Computed values

Compound; Symmetry; Case; Functional; Remark; Result; experiment
Ti₈CN₄; #166; -; rMS-RPBEl; -; density of states within about 0.4 eV of the Fermi level 0.523 states/eV per atom; -
CsHgTlCl₆; #149; (112̄0) surface, 13.7 Å thick layer; rev-vdW-DF2; -; ionization energy 7.48 eV; -
Ti₂WRh; #123; (110) surface, 4.4 Å thick layer; LDA; -; work function 3.80 eV; -
ScSbSe2Te; Cm; sheet, 1 layer; rVV10; -; cleavage energy 0.38 J/m2; -
VMoPt₄Si₆; #6; neutral Vac_Si (site 4 of 6), 24-atom supercell, referenced to the pure elements; HSE06; doubtful: it includes the strain energy of another functional's geometry; defect formation energy 3.34 eV; -
baryte (BaSO₄); -; (100) surface, 8.8 Å thick layer; HSE06; -; surface energy 0.52 J/m2; -
Cd5ZnS5Se; Cm; As substituting for S (site 1 of 5), 20% As; vdW-DF3-opt2; -; calculated gap between filled and empty levels 0.000 eV; -
low-cristobalite AlPO₄; #20; (110) surface, 5.1 Å thick layer; HSE06@PBE; -; ionization energy 9.77 eV; -
Cu₃In; #194; (0001) surface, 6.4 Å thick layer; PBEsol+D3(BJ); -; density of states within about 0.2 eV of the Fermi level 0.411 states/eV per atom; -
Ti2TaSi6; C222; (001) surface, 19.6 Å film; HSE03; doubtful: it includes the strain energy of another functional's geometry; surface energy 2.21 J/m2; -
SrMgAg₂Ga₂; -; (101̄0)-oriented film, thickness ~12 Å, Hg replacing the outermost Ag atoms; PBEsol; -; work function 4.22 eV; -
Sr₂MgRh₄As₃; #21; Au_Rh (site 2 of 3), 1 out of 12; MACE-MPA-0 (machine-learned potential); -; substitution energy 1.03 eV; -
bcc V; -; -; optB88-vdW; -; density of states within about 0.4 eV of the Fermi level 1.644 states/eV per atom; -
LaSeCl; Pnma; (100) surface, 15.0 Å film; HSE06; -; calculated band gap 2.02 eV; -
Nb₂Mo; #139; (100) surface, 8.0 Å thick layer; PBEsol; -; density of states within about 0.2 eV of the Fermi level 1.055 states/eV per atom; -
HfZrAg; #129; (100) surface, 6.2 Å thick layer; HSE06; doubtful: it includes the strain energy of another functional's geometry; surface energy 1.71 J/m2; -
Mg₂SiO₄; #36; Ca_Mg (4-fold site), 1 out of 12; HSE06; doubtful: it includes the strain energy of another functional's geometry; substitution energy -0.16 eV; -
Hf2NbPd15Si3; Cmmm; -; HSE06; doubtful: it includes the strain energy of another functional's geometry; energy of mixing from NbPd5Si and HfPd5Si in the P4/mmm structure 3.428 meV/atom; -
Ta₃ReSe₈; #44; As_Se (site 3 of 4), x_As = 12.5%; r2SCAN+rVV10; -; density of states within about 0.4 eV of the Fermi level 0.362 states/eV per atom; -
ScHfIrCo; #216; neutral Co_Sc, 32-atom supercell, referenced to the pure elements; r2SCAN; -; defect formation energy 1.98 eV; -
Ti2CSn; C2/m; -; HSE06; -; "density of states within about 0.4 eV of the Fermi level 0.464 states/eV per atom; shear modulus (Hill average) 68.78 GPa; Young's modulus (Hill average) 177.9 GPa; Poisson's ratio (Hill average) 0.293; longitudinal speed of sound in a polycrystal 6.099 km/s; transverse speed of sound in a polycrystal 3.297 km/s"; Ti2CSn (P63/mmc): shear modulus = 83.9 GPa, Young's modulus = 207.4 GPa, Poisson's ratio = 0.24
Y₄Ag; #139; (101) surface, 10.4 Å thick layer; SOGGA; -; work function 2.87 eV; -
1T-TaS₂; -; -; optB88-vdW; -; density of states within about 0.4 eV of the Fermi level 0.478 states/eV per atom; -
Ni2PTe2; P63/mmc; sheet, 2 layers; rVV10; -; calculated band gap 0.00 eV; -
RuCoNi; #25; -; PBEsol; -; net moment 0.60 μB/atom; -
Sr₂AuGa₄Ge₃; #115; Cd_Au, 1 out of 4; PBEsol; -; density of states within about 0.4 eV of the Fermi level 0.314 states/eV per atom; -
H₄MnO₂Br₂; #12; -; PBEsol; not the ground state; largest spin moment on one atom 4.202 μB; -
ScSiSe₃; -; two-dimensional crystal; LDA; -; electron affinity 5.18 eV; -
BaThP2O8; C2/c; neutral P vacancy, 48-atom cell; CAM-B3LYP; -; "calculated gap between filled and empty levels 5.718 eV; net spin moment of the cell 1 μB; largest spin moment on one atom 0.401 μB"; -
1T-Ta₂CS₂; #164; -; r2SCAN+rVV10; -; density of states within about 0.2 eV of the Fermi level 0.248 states/eV per atom; -
chalcopyrite AgInTe₂; -; Sc_In, 1 out of 8; r2SCAN; -; "calculated widest gap near the Fermi level 0.797 eV; calculated gap between filled and empty levels 0.797 eV"; undoped AgInTe2 (I-42d): band gap = 1.0 eV (approximate)
WMoGe₂; #187; -; r2SCAN; -; volume 15.8 Å³/atom; -